DFT results

| Compound | Space group | System | Theory | Remark | Result | measured |
|---|---|---|---|---|---|---|
| CGa2Gd6O | Fm-3m, cubic | - | MACE-MPA-0 (machine-learned potential) | - | formation energy from the elements -1.0 eV/atom | - |
| C5Si2Ta2Ti | P3m1, trigonal | - | LDA | - | average DOS within approximately ±0.2 eV of the Fermi level 0.330 states/eV per atom | - |
| HgBr3 | C2 | - | HSE06 | doubtful: it relaxed to a cell whose proportions differ from the given one's by over 8%; without LO-TO splitting | top zone-centre optical mode 182 cm-1 | - |
| C2NbTi | R3m, rhombohedral | - | PET-OMat-S (machine-learned potential) | - | lowest optical phonon frequency at Γ (imaginary shown as negative) 195.4 cm-1 | - |
| CNVW | P3m1, trigonal | - | PBEsol | - | calculated VBM–CBM gap 0.0 eV | - |
| MnPd2In | Fm-3m | - | SOGGA | - | magnetization M 1.0 μB per atom | - |
| B4TaV | P6/mmm, hexagonal | - | r²SCAN | without LO-TO splitting | top zone-centre optical mode 858 cm-1 | - |
| AlF6Pt | C2/m, monoclinic | - | HSE06 | - | average DOS within approximately ±0.2 eV of the Fermi level 0.650 states/eV per atom | - |
| AsCa2Cs2P | P4mm, tetragonal | - | PET-OMAD-S (machine-learned potential) | - | compression modulus 23 GPa | - |
| Nb2GaC MAX phase | P63/mmc | +0.75% biaxial strain in the (0001) plane | r²SCAN | - | lattice parameter a 3.161 angstrom; c 13.46 angstrom; density 7.631 g cm⁻³; average nearest-neighbor distance ⟨dNN⟩ 2.348 angstrom; shortest C–neighbor distance in the first coordination shell 2.191 angstrom; maximum distance from C to its first-shell neighbors 2.191 angstrom | unstrained Nb2GaC (P63/mmc): a = 3.13, c = 13.56 Å, density = 7.73 g/cm³ |
| ordered Hf0.5Zr0.5S2 | P-3m1, trigonal | 2/2 superlattice | LC-ωPBE | - | calculated VBM–CBM gap 6.4 eV | - |
| CaGa4P4S | R3m, rhombohedral | - | LDA | - | electron effective mass m* 0.11 m_e | - |
| O2Sr | C2/c, monoclinic | - | r²SCAN | without LO-TO splitting | top zone-centre optical mode 890 cm-1 | O2Sr (I4/mmm): highest zone-centre phonon = 865 cm⁻¹ (powder, Raman) |
| Sc4AsSb2Bi | P2/m | - | PBEsol | - | atomic volume 24 Å3/atom | - |
| BaGaZn | P63/mmc, hexagonal | - | HSE06 | - | calculated VBM–CBM gap 0.0 eV | - |
| Ag4InLa | Cmmm, orthorhombic | - | PBEsol | - | average DOS within approximately ±0.2 eV of the Fermi level 0.493 states/eV per atom; Hill-averaged shear modulus GH 34.37 GPa; Young's modulus E in the Hill approximation 91.34 GPa; direction-averaged Drude plasma frequency 4.630 eV; (ρλ)_avg over directions 14.54 10⁻¹⁶ Ω m²; VRH Poisson's ratio 0.329 | - |
| Ga5InSb6 | R3, rhombohedral | - | PBEsol | - | elastic modulus C44 22.64 GPa; VRH Poisson's ratio 0.262; estimated Vickers hardness (empirical correlation) 4.186 GPa; aggregate compressional wave velocity VP 3.917 km s⁻¹; aggregate shear-wave velocity VS 2.223 km s⁻¹; θD from elastic constants 238.3 K | - |
| BiIn | P4/nmm, tetragonal | - | PET-OMat-S (machine-learned potential) | - | lowest optical phonon frequency at Γ (imaginary shown as negative) 31.34 cm-1 | - |
| CaIrGaZn | R3m | - | PET-OMAD-S (machine-learned potential) | - | elastic modulus C44 17.05 GPa; VRH Poisson's ratio 0.344; aggregate compressional wave velocity VP 3.529 km s⁻¹; aggregate shear-wave velocity VS 1.719 km s⁻¹; θD from elastic constants 210.7 K | - |
| HfPb2 | Cmcm, orthorhombic | - | HSEsol+SOC | - | calculated VBM–CBM gap 0.0 eV | - |
| CdI3Na | C2/m, monoclinic | constrained to the AgCdI3 lattice | rVV10 | - | average nearest-neighbor distance ⟨dNN⟩ 2.939 angstrom; ⟨d⟩ from the Na site to its 4 NNs 2.978 angstrom | - |
| monoclinic NiP2 | C2/c | - | PBEsol | without LO-TO splitting | top zone-centre optical mode 461 cm-1 | - |
| AlB2-type VB2 | P6/mmm | - | r2SCAN+rVV10 | - | average DOS within approximately ±0.4 eV of the Fermi level 0.369 states/eV per atom | - |
| B3N4Ti | Pm, monoclinic | - | HSE06 | - | formation energy from the elements -1.0 eV/atom | - |